Simulation summary

We ran PBE on CsS2Sb in P2_1/c and found that its cell length a is 7.955 Å, its cell parameter along the b axis is 9.910 Å, its lattice parameter c is 7.212 Å and its lattice angle β of the conventional cell is 102.3 deg. When CsS2Sb (P21/c) is measured, a = 7.715, c = 7.059 Å (structure determination, on the paper's own axes).
We ran rev-vdW-DF2 on Ni substituting for Fe in FeNbSe4 in P-6m2 (1 in 4) and found that its cell length a is 3.412 Å, its lattice parameter c is 12.08 Å, its mean distance between the dopant and its 6 nearest neighbours is 2.423 Å and its ΔV_atom/V_atom is 0.148 %.